Q: What does r2SCAN give for Sc2RuSi2 in P4/mbm?
A: The energy of formation is -0.90 eV/atom.

Q: What does r2SCAN give for tetragonal Ru<sub>4</sub>VNb<sub>3</sub> in P4/mmm?
A: The energy of formation is -0.26 eV/atom.

Task: estimate the r2SCAN+rVV10 result for triclinic C<sub>15</sub>H<sub>21</sub>NO<sub>2</sub> in P-1.
Answer: energy of formation -0.21 eV/atom

Task: estimate the r2SCAN+U result for triclinic CuMn<sub>2</sub>As<sub>2</sub>O<sub>8</sub> in P-1.
Answer: energy of formation -1.62 eV/atom

Task: estimate the r2SCAN result for Sr11In3Al4 in Fm-3m.
Answer: energy of formation -0.34 eV/atom

Task: estimate the r2SCAN+rVV10 result for rhombohedral PbGa<sub>2</sub>At<sub>6</sub> in R3.
Answer: energy of formation -0.43 eV/atom

Task: estimate the r2SCAN result for Zr3Zn2O in P4132.
Answer: energy of formation -1.13 eV/atom

Task: estimate the r2SCAN+rVV10 result for Cs2Ce2SeS3 in P3m1.
Answer: energy of formation -2.10 eV/atom

Q: What does r2SCAN give for TiMn2Ga3 in Cmmm?
A: The energy of formation is -0.33 eV/atom.

Q: What does r2SCAN+U give for rhombohedral TiNa<sub>6</sub>Cl<sub>8</sub> in R-3m?
A: The energy of formation is -2.04 eV/atom.

Task: estimate the r2SCAN result for Mg6PtZn5 in P2/m.
Answer: energy of formation -0.24 eV/atom

Q: What does r2SCAN give for rhombohedral In<sub>3</sub>Pt<sub>2</sub>Li<sub>3</sub> in R3m?
A: The energy of formation is -0.64 eV/atom.

Task: estimate the r2SCAN+U+rVV10 result for monoclinic WNa<sub>2</sub>Cl<sub>6</sub> in P2<sub>1</sub>/c.
Answer: energy of formation -1.53 eV/atom

Q: What does r2SCAN+U give for Cs2V2O5 in C2/m?
A: The energy of formation is -2.38 eV/atom.

Task: estimate the r2SCAN result for monoclinic NpCe<sub>2</sub>K<sub>3</sub>N<sub>6</sub> in C2/m.
Answer: energy of formation -1.03 eV/atom

Q: What does r2SCAN give for Y6Pd5Cu in Cmmm?
A: The energy of formation is -0.78 eV/atom.

Task: estimate the r2SCAN+rVV10 result for monoclinic titanium(IV) bromide.
Answer: energy of formation -1.33 eV/atom
Experiment gives it a formation enthalpy of -618 kJ/mol (SnBr4 type).

Q: What does r2SCAN+rVV10 give for triclinic C<sub>14</sub>H<sub>17</sub>N<sub>3</sub>O<sub>3</sub> in P-1?
A: The energy of formation is -0.12 eV/atom.

Task: estimate the r2SCAN result for Pd6Zn5In in Cmmm.
Answer: energy of formation -0.57 eV/atom

Task: estimate the r2SCAN result for tetragonal CuFeSc<sub>2</sub> in P4/mmm.
Answer: energy of formation -0.09 eV/atom

Task: estimate the r2SCAN result for Co6NiPt5 in Immm.
Answer: energy of formation -0.11 eV/atom

Task: estimate the r2SCAN+rVV10 result for monoclinic AsOBr in C2.
Answer: energy of formation -0.94 eV/atom

Q: What does r2SCAN+rVV10 give for triclinic C<sub>18</sub>H<sub>28</sub>N<sub>4</sub>O<sub>2</sub>S<sub>2</sub>Si in P-1?
A: The energy of formation is -0.22 eV/atom.

Q: What does r2SCAN give for K3Tl3PbO8 in R-3m?
A: The energy of formation is -1.16 eV/atom.

Q: What does r2SCAN give for ZrTaZn4 in F-43m?
A: The energy of formation is -0.22 eV/atom.

Q: What does r2SCAN give for La2MnPd4Ge3 in P-4m2?
A: The energy of formation is -0.82 eV/atom.

Q: What does r2SCAN+rVV10 give for ZnTa4Te4Se4 in F-43m?
A: The energy of formation is -0.70 eV/atom.

Task: estimate the r2SCAN result for rhombohedral SrCmN<sub>2</sub> in R-3m.
Answer: energy of formation -1.10 eV/atom

Q: What does r2SCAN give for La3Ni2Ga7 in R-3m?
A: The energy of formation is -0.60 eV/atom.

Task: estimate the r2SCAN result for cubic Ag<sub>2</sub>Ca in Fd-3m.
Answer: energy of formation -0.25 eV/atom
In the lab, Ag2Ca (Imma) shows a formation enthalpy of -72 kJ/mol (by solution calorimetry).

Task: estimate the r2SCAN+rVV10 result for tetragonal SnCs<sub>2</sub>Br<sub>2</sub>Cl<sub>2</sub> in I4/mmm.
Answer: energy of formation -1.73 eV/atom

Q: What does r2SCAN give for cubic MoTaTi<sub>2</sub> in F-43m?
A: The energy of formation is -0.04 eV/atom.